DFT results

Au2CaO4 (I4_1/a, tetragonal)
functional: r²SCAN
band gap pressure coefficient: 16.1 meV/GPa
calculated band-gap deformation potential dE_g/d ln V: -1.82 eV
calculated V(∂Eg^dir/∂V): -1.71 eV
bulk modulus −V(∂P/∂V): 113 GPa

Ba6Co7F26 (Cm, monoclinic)
functional: r2SCAN+U
band gap pressure coefficient: -28.7 meV/GPa
calculated band-gap deformation potential dE_g/d ln V: 2.04 eV
calculated V(∂Eg^dir/∂V): 3.06 eV
logarithmic volume derivative of the magnetic moment: 0.02
bulk modulus −V(∂P/∂V): 71.0 GPa

Cl9PTe (Ima2, orthorhombic)
functional: r2SCAN+rVV10
band gap pressure coefficient: 17.7 meV/GPa
calculated band-gap deformation potential dE_g/d ln V: -0.24 eV
calculated V(∂Eg^dir/∂V): -0.39 eV
bulk modulus −V(∂P/∂V): 13.8 GPa

zinc-blende AsGa (F-43m, cubic)
functional: r²SCAN
band gap pressure coefficient: 111 meV/GPa
calculated band-gap deformation potential dE_g/d ln V: -8.02 eV
calculated V(∂Eg^dir/∂V): -8.02 eV
bulk modulus −V(∂P/∂V): 72.5 GPa
lab value: pressure slope of the gap = 108 meV/GPa (direct gap E0, linear term of quadratic fit), bulk modulus = 74.66 GPa (298 K, isothermal)

LiTaO3 (C2/m)
functional: r²SCAN
band gap pressure coefficient: 6.2 meV/GPa
calculated band-gap deformation potential dE_g/d ln V: -0.41 eV
calculated V(∂Eg^dir/∂V): -0.63 eV
bulk modulus −V(∂P/∂V): 67.2 GPa
lab value: LiTaO3 (trigonal, R3c): bulk modulus = 126.36 GPa (298 K, adiabatic, Hill average of single-crystal elastic constants)

Rb2TiSi6O15 (Cc)
functional: r²SCAN
band gap pressure coefficient: 73.6 meV/GPa
calculated band-gap deformation potential dE_g/d ln V: -2.94 eV
calculated V(∂Eg^dir/∂V): -2.94 eV
bulk modulus −V(∂P/∂V): 40.0 GPa

Y(HCO2)3 (R3m, rhombohedral)
functional: r²SCAN
band gap pressure coefficient: -19.1 meV/GPa
calculated band-gap deformation potential dE_g/d ln V: 1.74 eV
calculated V(∂Eg^dir/∂V): 1.74 eV
bulk modulus −V(∂P/∂V): 90.9 GPa

Ba2MnTe2F2 (P-4m2)
functional: r2SCAN+rVV10
band gap pressure coefficient: -3.8 meV/GPa
calculated band-gap deformation potential dE_g/d ln V: 0.16 eV
calculated V(∂Eg^dir/∂V): 0.77 eV
logarithmic volume derivative of the magnetic moment: 0.21
bulk modulus −V(∂P/∂V): 43.4 GPa

RbAlBP2O8(OH) (P21/c)
functional: r²SCAN
band gap pressure coefficient: 119 meV/GPa
calculated band-gap deformation potential dE_g/d ln V: -5.54 eV
calculated V(∂Eg^dir/∂V): -5.68 eV
bulk modulus −V(∂P/∂V): 46.4 GPa

Rb2RuCl4F2 (C2/m)
functional: r2SCAN+rVV10
band gap pressure coefficient: -51.9 meV/GPa
calculated band-gap deformation potential dE_g/d ln V: 0.82 eV
calculated V(∂Eg^dir/∂V): 0.77 eV
logarithmic volume derivative of the magnetic moment: 0.04
bulk modulus −V(∂P/∂V): 15.9 GPa

NbO8ScSi2 (I-4m2, tetragonal)
functional: r²SCAN
band gap pressure coefficient: 21.3 meV/GPa
calculated band-gap deformation potential dE_g/d ln V: -4.86 eV
calculated V(∂Eg^dir/∂V): -5.67 eV
bulk modulus −V(∂P/∂V): 228 GPa

C20H28CuN10O8 (P-1, triclinic)
functional: r2SCAN+rVV10
band gap pressure coefficient: -6.7 meV/GPa
calculated band-gap deformation potential dE_g/d ln V: 0.11 eV
calculated V(∂Eg^dir/∂V): -2.07 eV
bulk modulus −V(∂P/∂V): 16.4 GPa

Ba2O3Sr (Fddd, orthorhombic)
functional: r²SCAN
band gap pressure coefficient: -35.2 meV/GPa
calculated band-gap deformation potential dE_g/d ln V: 2.80 eV
calculated V(∂Eg^dir/∂V): 2.75 eV
bulk modulus −V(∂P/∂V): 79.7 GPa

In3S6Y (P2_1/m, monoclinic)
functional: r²SCAN
band gap pressure coefficient: 80.9 meV/GPa
calculated band-gap deformation potential dE_g/d ln V: -5.59 eV
calculated V(∂Eg^dir/∂V): -5.64 eV
bulk modulus −V(∂P/∂V): 69.2 GPa

HgS (Pmmn)
functional: r2SCAN+rVV10
band gap pressure coefficient: -61.3 meV/GPa
calculated band-gap deformation potential dE_g/d ln V: 1.39 eV
calculated V(∂Eg^dir/∂V): 1.39 eV
bulk modulus −V(∂P/∂V): 22.6 GPa
lab value: HgS (P3221): bulk modulus = 19.4 GPa (powder, high-pressure X-ray diffraction to 20 GPa)

S4SiSnSr (P2_1/m, monoclinic)
functional: r²SCAN
band gap pressure coefficient: 10.0 meV/GPa
calculated band-gap deformation potential dE_g/d ln V: -0.30 eV
calculated V(∂Eg^dir/∂V): -1.30 eV
bulk modulus −V(∂P/∂V): 29.8 GPa

MgPSe2S (C2/m)
functional: r2SCAN+rVV10
band gap pressure coefficient: -52.6 meV/GPa
calculated band-gap deformation potential dE_g/d ln V: 1.26 eV
calculated V(∂Eg^dir/∂V): 1.22 eV
bulk modulus −V(∂P/∂V): 24.0 GPa

C24H26N4Ni2O16 (P-1)
functional: r2SCAN+rVV10
band gap pressure coefficient: 17.0 meV/GPa
calculated band-gap deformation potential dE_g/d ln V: -0.26 eV
calculated V(∂Eg^dir/∂V): -0.37 eV
logarithmic volume derivative of the magnetic moment: 0.01
bulk modulus −V(∂P/∂V): 15.2 GPa

Cr5RbSe8 (C2/m, monoclinic)
functional: r²SCAN
band gap pressure coefficient: -38.1 meV/GPa
calculated band-gap deformation potential dE_g/d ln V: 1.92 eV
calculated V(∂Eg^dir/∂V): 0.83 eV
logarithmic volume derivative of the magnetic moment: 0.40
bulk modulus −V(∂P/∂V): 50.4 GPa

Ba2PdCrO6 (P-3m1)
functional: r²SCAN
band gap pressure coefficient: -11.2 meV/GPa
calculated band-gap deformation potential dE_g/d ln V: 1.00 eV
calculated V(∂Eg^dir/∂V): 1.00 eV
logarithmic volume derivative of the magnetic moment: 0.09
bulk modulus −V(∂P/∂V): 88.8 GPa

Ho3N4OP (I4/mcm, tetragonal)
functional: r²SCAN
remark: 4f levels left out
band gap pressure coefficient: 2.8 meV/GPa
calculated band-gap deformation potential dE_g/d ln V: -0.54 eV
calculated V(∂Eg^dir/∂V): -1.61 eV
bulk modulus −V(∂P/∂V): 195 GPa

C10H8Cl2N2OPb (C2, monoclinic)
functional: r2SCAN+rVV10
band gap pressure coefficient: -13.7 meV/GPa
calculated band-gap deformation potential dE_g/d ln V: 0.20 eV
calculated V(∂Eg^dir/∂V): 0.66 eV
bulk modulus −V(∂P/∂V): 14.3 GPa

C3H3AgN2O3S (P2_1/c, monoclinic)
functional: r2SCAN+rVV10
band gap pressure coefficient: -61.5 meV/GPa
calculated band-gap deformation potential dE_g/d ln V: 1.53 eV
calculated V(∂Eg^dir/∂V): 1.91 eV
bulk modulus −V(∂P/∂V): 25.0 GPa

CrGaSe8V3 (R3m, rhombohedral)
functional: r²SCAN
band gap pressure coefficient: -44.7 meV/GPa
calculated band-gap deformation potential dE_g/d ln V: 2.69 eV
calculated V(∂Eg^dir/∂V): 0.14 eV
logarithmic volume derivative of the magnetic moment: 0.34
bulk modulus −V(∂P/∂V): 60.2 GPa